{"compound": "Cs8AuTl6In5", "space_group": "R-3c", "method": "r2SCAN+rVV10", "atomic volume [Å³ per atom]": 43}
{"compound": "Be₂VN₃", "space_group": "P1", "method": "DFT-r2SCAN", "formation energy from the elements [eV/atom]": -1.1}
{"compound": "Zr₂Tc₂C₃", "space_group": "C2/m", "system": "(101) slab", "method": "DFT-PBEsol", "workfunction [eV]": 3.9}
{"compound": "InBi", "space_group": "P4/mmm", "system": "(112) surface", "method": "DFT-PBEsol", "remark": "perhaps lowered by a distortion", "specific surface energy [J/m²]": 0.4}
{"compound": "Ti₃Mo₂Ge₃", "space_group": "P6₃/mcm", "method": "DFT-r2SCAN", "crystal density [g/cm³]": 7.25, "ΔE vs. competing phases [meV atom⁻¹]": 36, "cohesive energy (E_coh) [eV/atom]": 5.14, "N(EF) [per eV per atom]": 0.57}
{"compound": "rhombohedral LaCuO₃", "method": "DFT-r2SCAN", "imaginary part of the interband dielectric function averaged over 800–2500 nm": 10.8, "⟨σ_abs⟩/V over the 700–1350 nm band for a small sphere in H₂O [μm² per μm³]": 13.4, "⟨σ_abs⟩/V over the 400–700 nm band for a small sphere in H₂O [μm² per μm³]": 45.6}
{"compound": "AcRh₃O₆", "space_group": "C2/m", "method": "DFT-HSE06", "theoretical min. direct gap [eV]": 3.42}
{"compound": "Ti₄MoN₄", "space_group": "I4/m", "system": "spin-orbit: if heavy", "method": "DFT-r2SCAN", "r2SCAN resistivity of a square wire of width 8 nm at 300 K, including any spin-orbit correction [uOhm cm]": 38.8}
{"compound": "indium monoselenide", "space_group": "R3m", "method": "HSE06+D3", "theoretical electronic band gap [eV]": 1.1, "observed": "band gap = 1.29 eV (γ)"}
{"compound": "cubic inverse perovskite Sr₃SiO", "method": "r2SCAN+rVV10", "atomic volume [Å³ per atom]": 25, "observed": "Sr3SiO (Pnma): volume = 25.54 Å³/atom (diffraction)"}
{"compound": "Ba₂Sr₂AsPH₂", "space_group": "P2₁/m", "system": "(102) slab", "method": "r2SCAN+rVV10", "specific surface energy [J/m²]": 0.7}
{"compound": "CaMgAg₄", "space_group": "F-43m", "method": "DFT-r2SCAN", "crystal density [g/cm³]": 6.68, "ΔE vs. competing phases [meV atom⁻¹]": 31, "cohesive energy (E_coh) [eV/atom]": 2.74, "N(EF) [per eV per atom]": 0.47}
{"compound": "NaScTi₂O₆", "space_group": "R-3", "method": "PBE0", "high-frequency dielectric constant": 3.53, "lowest zone-center optical phonon frequency [cm^-1]": 117, "maximum zone-center phonon frequency with LO-TO splitting [cm^-1]": 792}
{"compound": "YInSe₃", "space_group": "R3m", "method": "r2SCAN+rVV10", "formation energy from the elements [eV/atom]": -1.4}
{"compound": "ordered BeSe₀.₅S₀.₅", "space_group": "I-42d", "system": "temperature: 300", "method": "DFT-r2SCAN", "c-axis phonon thermal conductivity κph at T = 300 K (Boltzmann transport equation, r²SCAN meta-GGA) [W m-1 K-1]": 60.96}
{"compound": "Co₁₇P₈", "space_group": "Fm-3m", "method": "DFT-r2SCAN", "crystal density [g/cm³]": 7.56, "ΔE vs. competing phases [meV atom⁻¹]": 69, "cohesive energy (E_coh) [eV/atom]": 4.67, "N(EF) [per eV per atom]": 0.29}